Computed values

hexagonal As2BaTi (space group P6_3/mmc) was studied in r2SCAN, where its volume equals 25 Å³ per atom. VP2 (space group C2/m) (-1.6% uniaxial strain along [001]) was studied in r²SCAN+D3(BJ), where its volume equals 13 Å³ per atom. Within HSE06+D3, TeS2 (space group R-3m) is found to have a volume of 25 Å³ per atom. tetragonal AgGaTe2 (silver gallium telluride) (space group I-42d) was studied in Hartree-Fock+SOC, where its volume equals 35 Å³ per atom. Measurements on it find a volume of 29.51 Å³/atom (diffraction).